According to DFT (PBEsol), GaBP2 (P3m1, no. 156) (remark: doubtful: the gap is so narrow that the bands may be crossed or inverted) has a computed band gap of 0.03 eV.
At the HSE06 hybrid DFT level, RbFeGaF6 (P312, no. 149) shows a computed band gap of 3.55 eV.
At the HSE06 hybrid DFT level, Hf2Ti2Al3 (P6/mmm, no. 191) ([1-100] axis strained uniaxially by +3%) shows a computed band gap of 0.00 eV.
At the LAK level, Mg2Sc2Pt3 (R-3m, no. 166) shows a computed band gap of 0.00 eV.
At the DFT (PBEsol) level, ZrPt3S8 (P-3m1, no. 164) (at the lattice parameters of TiPt3S8) shows a computed band gap of 0.18 eV.
At the CAM-B3LYP level, silver gallium ditelluride (AgGaTe2) (I-42d, no. 122) (at a pressure of 0.5 GPa) shows a computed band gap of 3.49 eV. In the lab, AgGaTe2 (I-42d) at ambient pressure shows a band gap of 1.36 eV.
At the HSE06 hybrid DFT level, GdSn3 (P4/mmm, no. 123) ([110] axis strained uniaxially by -1.5%) shows a computed band gap of 0.00 eV.
At the HSE06 hybrid DFT level, Ag3Te6BrCl2 (P1, no. 1) (at a pressure of 6 GPa) shows a computed band gap of 0.00 eV.
According to r2SCAN meta-GGA, SnSi7 (P-4m2, no. 115) has a computed band gap of 0.46 eV.
According to r2SCAN meta-GGA, Hf8SiC3 (R-3m) has a computed band gap of 0.00 eV.
According to B3LYP, RbMgCrCl6 (P312, no. 149) (FM spin arrangement) has a computed band gap of 4.40 eV.
According to MS-B86bl, Au2Ag3NiIn2 (Amm2, no. 38) has a computed band gap of 0.00 eV.
According to HSE06 hybrid DFT, Cd2STe (P4/mmm, no. 123) has a computed band gap of 0.00 eV.
According to HSE06 hybrid DFT, PbPtO3 (Cmcm, no. 63) (at the lattice parameters of BaPtO3) has a computed band gap of 1.24 eV.
According to HSE06+D3(BJ), C7H4Br2O (P21/m) has a computed band gap of 2.76 eV.
According to GFN1-xTB (tight binding), ZrTaMo2S8 (Pmm2, no. 25) ((010) in-plane biaxial strain of +1%) (remark: doubtful: it relaxed to a cell whose proportions differ from the given one's by over 8%) has a computed band gap of 0.00 eV.
At the DFT (PBEsol) level, Ca3CdNb2O9 (P-3m1, no. 164) shows a computed band gap of 2.82 eV.
According to DFT-LDA, Sr6SnSiNF (F-43m, no. 216) has a computed band gap of 0.00 eV.
At the HSE06 hybrid DFT level, MnPt2Ga (Fm-3m, no. 225) shows a computed band gap of 0.00 eV.
According to r2SCAN meta-GGA, VRuIrSi3 (Pmm2) has a computed band gap of 0.00 eV.
According to M06-SX, α-zinc pyrovanadate has a computed band gap of 4.62 eV.
According to PBEsol+DMFT, KRuO3 (R-3, no. 148) ((0001) in-plane biaxial strain of +1.5%) has a computed band gap of 0.00 eV.
At the DFT (PBEsol) level, In2S3 (R-3c) (+1.5% uniaxial strain along [0001], other dimensions held) shows a computed band gap of 0.34 eV. When unstrained In2S3 (I41/amd) is measured, the band gap is 2.12 eV (powder, optical characterisation).
At the M06-SX level, SrMoS4 (I41/amd, no. 141) ((001) in-plane biaxial strain of +4.5%) shows a computed band gap of 2.25 eV.
According to r2SCAN meta-GGA, RbPaF6 (Cmme) (at 7.5 GPa) has a computed band gap of 4.48 eV.
At the DFT-LDA level, Mn2FeAl3 (P4/mmm) shows a computed band gap of 0.00 eV.
At the PBEsol+SOC level, NbCo2 (P63/mmc, no. 194) ([0001] axis strained uniaxially by -1.5%) shows a computed band gap of 0.00 eV. As measured, unstrained NbCo2 (MgCu2 type, Fd-3m) has a band gap of 0 eV (a metal, no gap).
At the mBJ level, La2Y3LuO9 (P3m1, no. 156) ([0001] axis strained uniaxially by -1.2%) shows a computed band gap of 5.02 eV.
At the r2SCAN+D3(BJ) level, Mo3SSe5 (Cm, no. 8) shows a computed band gap of 0.97 eV.
According to TPSSh, In3Ga2P2As3 (Imm2, no. 44) ((010) in-plane biaxial strain of -3.6%) has a computed band gap of 0.83 eV.
According to HSE06 hybrid DFT, Ba3SrZr2S4Te4 (Amm2, no. 38) has a computed band gap of 0.46 eV.
According to DFT (PBEsol), RbAlS2 (C2/c, no. 15) has a computed band gap of 3.27 eV.